Simulation summary

[MACE-MPA-0 (machine-learned potential)] TaRuPt4 [F-43m, cubic] (remark: without LO-TO splitting): highest phonon wavenumber at q = 0 (without LO–TO splitting) = 266 1/cm
[SevenNet-l3i5 (machine-learned potential)] SrRuIrO6 [P312, trigonal]: Voigt–Reuss–Hill shear modulus = 29.52 GPa, polycrystalline Young's modulus (Hill) = 79.14 GPa, elastic constant C11 = 168.9 GPa, elastic constant C12 = 97.43 GPa, elastic constant C13 = 54.21 GPa, elastic constant C33 = 79.48 GPa
[GGA-PBEsol] LaPbO2Br [I4mm, tetragonal], +1% biaxial strain parallel to (001): static dielectric constant κ = 19.8
[HSE12] ordered In0.4Ga0.2Al0.4Sb [R3m, rhombohedral]: average volume per atom = 31.3 Å³ per atom
[HISS] SrCa2F6 [P-31m, trigonal], biaxially strained by +1.6% in the (0001) plane, cell otherwise fixed: lowest zone-centre optic mode frequency (negative when imaginary) = 93.12 1/cm
[GGA-PBEsol] CaIr2Al3 [P4/mmm, tetragonal]: bulk elastic modulus = 126 GPa
[r²SCAN] NiWO4 [P2/c] (remark: not the ground state): average volume per atom = 10.6 Å³ per atom; vs expt.: volume 10.65 Å³/atom (diffraction)
[MGGAC] spinel Mg2GeO4: computed band gap = 4.52 eV; vs expt.: Mg2GeO4 (spinel, Fd-3m): optical gap 5.1 eV (film, spectroscopic ellipsometry)
[GGA-PBEsol] monoclinic Ga2S3 [Cc, monoclinic], -1% axial strain in the [010] direction (remark: without LO-TO splitting): highest phonon wavenumber at q = 0 (without LO–TO splitting) = 394 1/cm; vs expt.: unstrained Ga2S3 (Cc): highest zone-centre phonon 411 cm⁻¹ (powder, infrared spectroscopy)
[WC] ordered Na0.5Li1.5S [P-4m2, tetragonal]: computed min. direct gap = 3.334 eV
[GGA-PBEsol] Sr2IrRuFe2Sn4 [C222, orthorhombic]: electronic density of states near the Fermi level (within about 0.2 eV) = 1.004 states/eV per atom, spin polarization around the Fermi energy = -48.84 %, highest spin magnetic moment among all atomic sites = 2.135 μ_B
[r²SCAN] Ni3Ge [P63/mmc, hexagonal]: crystallographic density D_x = 9.360 g/cc, average distance from each atom to its closest neighbor = 2.484 Å, a = 5.024 Å, unit-cell parameter c = 4.038 Å, ⟨d_NN⟩ (Ge site, 12-fold coordination) = 2.500 Å
[GGA-PBEsol] Ba4MgSe5 [R-3m, rhombohedral]: average volume per atom = 31.8 Å³ per atom
[GGA-PBEsol] In3S [R-3m, rhombohedral], same cell size and shape as In3Se: ρ(300 K) = 37.3 uOhm cm
[GGA-PBEsol] CsLiSe [P-6m2, hexagonal], same cell size and shape as CsLiS: computed min. direct gap = 2.275 eV
[revTPSS] Hf3SnO8 [P-43m, cubic]: computed min. direct gap = 3.888 eV